Pt2In3 (P-3m1) was studied in r²SCAN, where its computed bandgap equals 0.00 eV.
Within r2SCAN+rVV10, PSZr (P4/nmm, tetragonal) is found to have a D_calc of 5.06 g/cm³, a cohesive energy per atom of 5.65 eV/atom and a DOS(EF) of 0.315 per eV per atom.
Within HSE06+D3, CuGaI2 (P3m1, trigonal) is found to have an atomic volume of 30.1 A^3/atom.
Within r²SCAN, PdPt2Si (110) (I4/mcm, tetragonal) is found to have an electron work function of 4.88 eV.
Nb3WB4 (Amm2) was studied in r²SCAN, where its ΔEf equals -0.75 eV/atom.
Within our DFT code (PBE-D3), MOF-74(Mg) with 1 out of 6 Mg atoms replaced by Ni and H on the aromatic rings is found to have a PH3 binding energy of 95.2 kJ mol⁻¹, a D_calc of 0.942 g/cm³, a largest cavity diameter (LCD) of 11.5 Å and a pore limiting diameter of 11 Å.
Within GGA-PBE, Cu2LuSi2 (I4/mmm, tetragonal) is found to have a D_calc of 7.74 g/cm³, an energy above the lowest-energy combination of other phases of -72 meV atom⁻¹, a cohesive energy per atom of 4.60 eV/atom and a DOS(EF) of 0.21 per eV per atom.
Measurements on Ir2Sc (Fd-3m) find a formation enthalpy of -199 kJ/mol (by direct synthesis calorimetry). Within r²SCAN, Ir2Sc (P63/mmc, hexagonal) is found to have a ΔEf of -0.85 eV/atom.
BO3Y (R-3c, rhombohedral) was studied in G0W0@r2SCAN, where its smallest direct energy gap from single-shot GW with r²SCAN orbitals and eigenvalues equals 8.36 eV and its minimum direct gap minus fundamental gap from G0W0 on top of r2SCAN equals 0.30 eV.
As measured, SmAlO3 (Pnma) has a volume of 10.46 Å³/atom (diffraction). Within r²SCAN, SmAlO3 (Imma) is found to have an atomic volume of 10.4 A^3/atom.
Within GGA-PBEsol, the cation-first Al3InAs2Sb2-on-AlGa3Sb4 heterojunction at a strain of +0% is found to have a magnitude of the barrier strain of 1.84 %.
INi4Y4 (P-3m1, trigonal) was studied in r2SCAN+rVV10, where its D_calc equals 5.80 g/cm³, its cohesive energy per atom equals 4.77 eV/atom and its DOS(EF) equals 0.988 per eV per atom.
Ag3Bi5I12 (R3) was studied in HSE, where its computed bandgap equals 2.13 eV.
4H-SiC, doped with 10^20.5 cm⁻³ Al, grown at 2200 °C with anion share 1 and 10^−4 bar of hydrogen, annealed at 1675 °C was studied in our DFT code (r2SCAN) (remark: hydrogen from H2 or its compound with the anion, whichever gives it the lower chemical potential), where its log10 of the hole concentration in cm⁻³ equals 20.50, its log10 of the solubility limit in cm⁻³ equals 20.65 and its chemical-potential supersaturation equals -0.153 eV.
The (10-10) surface of YNi4Cu (P-6m2) was studied in RPBE, where its N adsorption energy (RPBE) equals -0.71 eV.
hydrogen dissolved in Al alloyed with 2500 ppm Sc at 150 °C was studied in PBE with harmonic solubility and trapping, where its log10 of the apparent Sieverts constant in mol m⁻³ Pa^(−1/2) equals -7.97.
Within HSE, Br6CaTi (C2, monoclinic) is found to have a computed bandgap of 2.56 eV.
B2N3Ni2Np3 (001) (I4/mmm, tetragonal) was studied in RPBE, where its C adsorption energy (RPBE) equals 2.36 eV, its RPBE Ead(CH3) equals 0.79 eV and its E_ads(C) − E_ads(CH3) (RPBE) equals 1.58 eV.
Experiment gives SrHfO3 (orthorhombic perovskite, Pnma) a density of 7.6 g/cm³. Within r²SCAN, cubic SrHfO3 (Pm-3m) is found to have a D_calc of 7.47 g/cm³, an energy above the lowest-energy combination of other phases of 39 meV atom⁻¹ and a cohesive energy per atom of 6.95 eV/atom.
AsLaRh (001) (P4/nmm, tetragonal) was studied in r2SCAN+rVV10, where its specific surface energy equals 0.63 J m⁻².
As measured, Na3OPS3 (Cmc21) has a volume of 20.36 Å³/atom (diffraction). Within r²SCAN, Na3OPS3 (Cmc21, orthorhombic) is found to have an atomic volume of 21.3 A^3/atom.
BaBiLa3Pb (P4/nmm, tetragonal) was studied in GGA-PBE, where its ΔEf equals -0.60 eV/atom.
C: diamond with 3 C removed, in charge state −1, structure 9e9d5a was studied in our DFT code (PBEsol), where its ΔE vs. initial structure equals -1.13 eV.
Rh3STe (R3, rhombohedral) was studied in r²SCAN, where its net magnetization equals 0.00 μB/atom.
Within r²SCAN, O9P3TlZn (P-6c2, hexagonal) is found to have a net magnetization of 0.00 μB/atom.
Within GGA-PBEsol, solute Ta in host Cu (T = 550 °C, −0.8 GPa applied) (remark: positive pressure is hydrostatic tension) is found to have a binding energy between a solute atom and a vacancy of 0.0523 eV, a solute relaxation volume (ΔV_rel) of 7.84 Å^3 and an attempt frequency (ν*) of 3.53 THz.
In experiments on GdCl3 (P63/m), the saturation moment per atom is 1.75 μB. Within r²SCAN, GdCl3 (P63/m) (remark: the magnetic order is undecided) is found to have a net magnetization of 1.75 μB/atom.
Within VASP (PBEsol with hybrid band edges), beryllium-doped GaP containing 20 mol% GaAs, with a dopant concentration of 10^19.2 cm⁻³, after growth in 10^−1.5 bar of hydrogen at 725 °C and anion share 0 followed by annealing at 375 °C is found to have a log10 of the hole concentration in cm⁻³ of 18.58, a common logarithm of the compensating charge per cubic centimetre of 18.66, a log10 of the solubility limit in cm⁻³ of 18.71 and a chemical-potential supersaturation of 0.0781 eV.
Within our DFT code (PBEsol), Si: the Si(001) surface with 3 Cl added and 2 Si removed, structure 7daeec is found to have a ΔE vs. initial structure of -0.36 eV.
Within DD-r2SCANH with spin-orbit coupling, O6ScY3 (R-3, rhombohedral) is found to have a computed bandgap of 7.33 eV.
KO3W (310) (Pm-3m, cubic) was studied in r²SCAN, where its specific surface energy equals 1.19 J m⁻².
As measured, O2Ti (anatase, I41/amd) has an electron mass of 1 m_e (smallest effective mass, slightly oxygen-deficient). Within r2SCAN+rVV10, O2Ti (I-42d, tetragonal) is found to have an average electron effective mass of 1.24 m₀.